Calculated properties

Within PBE0, luzonite-type GaIn3As4 (space group P-43m) is found to have a computed smallest direct gap of 1.336 eV. When GaIn3As4 (alloy, F-43m) is measured, the band gap is 0.57 eV (13 K, photoluminescence).

Within DFT-LDA, HfAl2SrO6 (space group Imm2) (biaxial ε_∥ = +3%, (100) plane) is found to have a computed smallest direct gap of 3.997 eV.

TiGeSi2O8 (space group P3m1) (at 10 GPa) was studied in HSEsol, where its computed smallest direct gap equals 6.365 eV.

Within SCAN, ScSr2TaO6 (space group Pmm2) (+0.5% uniaxial strain along [100]) is found to have a computed smallest direct gap of 1.863 eV.

HfSSe (space group P3m1) (+1.5% uniaxial strain along [1-100]) was studied in PBE+D3(BJ), where its computed smallest direct gap equals 1.463 eV.

cubic spinel zinc indate (uniaxial strain ε = +2.4% along [001]) was studied in DFT (PBE), where its computed smallest direct gap equals 1.108 eV.

Within GW (G0W0@PBE), 4H-SiC (space group P63mc) (+4.5% biaxial strain in the (0001) plane, other dimensions held) is found to have a computed smallest direct gap of 4.032 eV. In the lab, unstrained SiC (cubic, F-43m) shows a smallest direct gap of 6.0 eV (300 K).

A sheet of GeSb2Se2Te2 (+2.25% uniaxial strain along a shortest lattice vector) was studied in HSE06 hybrid DFT (remark: doubtful: the step to a band edge, which was taken from another method's bands, may not hold here), where its computed smallest direct gap equals 1.070 eV.

Mg4ZnCdO6 (space group Pm) (+0.5% biaxial strain in the (001) plane) was studied in PBE0, where its computed smallest direct gap equals 4.853 eV.

Within GLLB-SC, SnPbSr2O6 (space group I4/m) (at 6 GPa) is found to have a computed smallest direct gap of 2.441 eV.

Within HSE06 hybrid DFT, PbFCl-type BaFBr (uniaxial strain ε = -2.4% along [110]) is found to have a computed smallest direct gap of 5.946 eV. In the lab, unstrained BaFBr (P4/nmm) shows an optical gap of 7.6 eV (excitation spectrum threshold).

zinc-blende SiGe was studied in DFT-LDA, where its computed smallest direct gap equals 2.133 eV.

Within DFT (PBE), rh-indium sesquioxide is found to have a computed smallest direct gap of 1.436 eV. Measurements on In2O3 (bixbyite, Ia-3) find a band gap of 2.9 eV (direct).

zinc-blende cadmium(II) telluride (space group F-43m) (+2.4% strain along [110], no Poisson relaxation) was studied in PBE0, where its computed smallest direct gap equals 1.837 eV. In the lab, unstrained CdTe (F-43m) shows a band gap of 1.56 eV (0 K).

cubic calcium tin oxide was studied in DFT (PBEsol), where its computed smallest direct gap equals 2.691 eV.

Within PBE0, In8SeSTe6 (space group Cmm2) is found to have a computed smallest direct gap of 1.123 eV.

indium orthoniobate (space group Cmmm) (biaxial ε_∥ = +2.4%, (010) plane) was studied in HSE06@PBE, where its computed smallest direct gap equals 3.900 eV.

bismuth triselenide (space group Pnma) was studied in HSE06 hybrid DFT, where its computed smallest direct gap equals 1.437 eV. In experiments on Bi2Se3 (layered, ambient-pressure phase, R-3m), the band gap is 0.16 eV (optical).

Within HSE06 hybrid DFT, a nanosheet of Ge2SSe is found to have a computed smallest direct gap of 1.517 eV.

AlGaAs2 (space group Cm) (biaxial ε_∥ = +2%, (001) plane) was studied in r2SCAN meta-GGA, where its computed smallest direct gap equals 1.079 eV.

Within r2SCAN0, indium(II) selenide (space group Pnnm) is found to have a computed smallest direct gap of 2.652 eV. When InSe (layered) is measured, the smallest direct gap is 1.42 eV (optical).

Within DFT (PBEsol), a nanosheet of Ga2AlIn3Se6 (+4.8% equibiaxial in-plane strain) is found to have a computed smallest direct gap of 1.100 eV.

Within revPBE, NaBaTiBiO6 (space group F-43m) (at 12 GPa) is found to have a computed smallest direct gap of 0.994 eV.

A sheet of BN was studied in PBE0@PBE, where its computed smallest direct gap equals 6.849 eV.

LiNbO3 (space group R3m) was studied in HSE06@PBE, where its computed smallest direct gap equals 5.554 eV. In experiments on LiNbO3 (R3c), the smallest direct gap is 4.3 eV (single crystal, 298 K, direct transition).

NbNa3O8 (space group I-42m) (biaxial ε_∥ = -2%, (001) plane) was studied in HSE06@PBE (remark: doubtful: the step to a band edge, which was taken from another method's bands, may not hold here), where its computed smallest direct gap equals 5.122 eV.

Within rSCAN, BaPbZr2O6 (space group Pmm2) (+3% biaxial strain in the (001) plane, other dimensions held) is found to have a computed smallest direct gap of 3.872 eV.

GaLiF4 (space group R-3m) was studied in PW91, where its computed smallest direct gap equals 4.719 eV.

strontium titanium oxide (space group Amm2) was studied in r2SCAN meta-GGA, where its computed smallest direct gap equals 3.068 eV. When SrTiO3 (Pm-3m) is measured, the smallest direct gap is 3.74 eV (photoelectrolysis quantum efficiency).

chalcopyrite silver indium diselenide was studied in r2SCAN meta-GGA, where its computed smallest direct gap equals 0.372 eV. In experiments on AgInSe2 (I-42d), the band gap is 1.23 eV (chalcopyrite, 200 K, optical absorption).

Within PBEsol+D3(BJ), Zn4MgCaAs4 (space group P2/m) (remark: doubtful: the gap is so narrow that the bands may be crossed or inverted) is found to have a computed smallest direct gap of 0.263 eV.

Within HSE06@PBE, potassium aluminium molybdate (space group P-3m1) (biaxial ε_∥ = +2.4%, (0001) plane) is found to have a computed smallest direct gap of 5.634 eV.